r2SCAN+rVV10 predicts that zincblende magnesium telluride has a density of 3.78 g/cm³, an energy above competing phases of -492 meV/atom and a cohesive energy of 3.19 eV/atom. As measured, MgTe (phase not stated) has a cohesive energy of 132 kcal/mol, or 2.86 eV per atom (four-coordinate structure). As measured, MgTe (wurtzite, P63mc) has a density of 3.85 g/cm³.
r2SCAN predicts that MgIrAs (P4/nmm) has a calculated band gap of 0.00 eV.
HSE06 predicts that CaSnN2 (I41/amd) has a calculated band gap of 2.20 eV. When CaSnN2 (R-3m) is measured, the band gap is 2.3 eV (UV-vis diffuse reflectance).
r2SCAN predicts that ZrCo4Si2 (P42/mnm) has an energy of formation of -0.48 eV per atom.
r2SCAN gives BaAg2SiS4 (I222) an energy of formation of -1.07 eV per atom.
HSE06 gives LuAcS3 (Pnma) a calculated least direct gap of 1.49 eV.
r2SCAN+rVV10 predicts that RuOCl2 (Immm) has a density of 4.30 g/cm³, an energy above competing phases of -32 meV/atom and a cohesive energy of 4.03 eV/atom.
r2SCAN+U+rVV10 predicts that CaMn2O4 (C2221) has a volume of 10.7 Å³ per atom. Experimentally, CaMn2O4 (Pbcm) has a volume of 10.91 Å³/atom (300 K, diffraction).
a test of r2SCAN+U's magnetic order (no splitting calculated) predicts that CoNbO4 (I41md) has a mean altermagnetic splitting in HSE06 of 0.000 eV.
r2SCAN gives dimolybdenum trisulfide (P21/m) a volume of 16.7 Å³ per atom. Experimentally, it has a volume of 16.48 Å³/atom (diffraction).
r2SCAN+rVV10 with independent particles and HSE06's gap, where absorption reaches 1 per μm gives RaPtI6 (C2/c) (gap: HSE06, wavelength: 589, thickness: 500) (remark: by direct transitions alone, 0.40 eV above the indirect gap) a photon energy at which absorption reaches 1 per μm of 1.70 eV.
r2SCAN predicts that dibarium ferrite (Cm) has an energy of formation of -2.32 eV per atom.
PBE gives TmAuIn (P-62m) (remark: 4f moments left out) a net moment of 0.00 μB per atom.
r2SCAN+rVV10 predicts that KFeTe2 (I-4m2) has a density of 4.65 g/cm³, an energy above competing phases of 58 meV/atom and a cohesive energy of 3.25 eV/atom.
r2SCAN gives Na2Ba2SnO5 (P4/mmm) a volume of 16.1 Å³ per atom.
PBE predicts that lithium tungsten oxide-IV (C2/c) has a calculated least direct gap of 3.73 eV.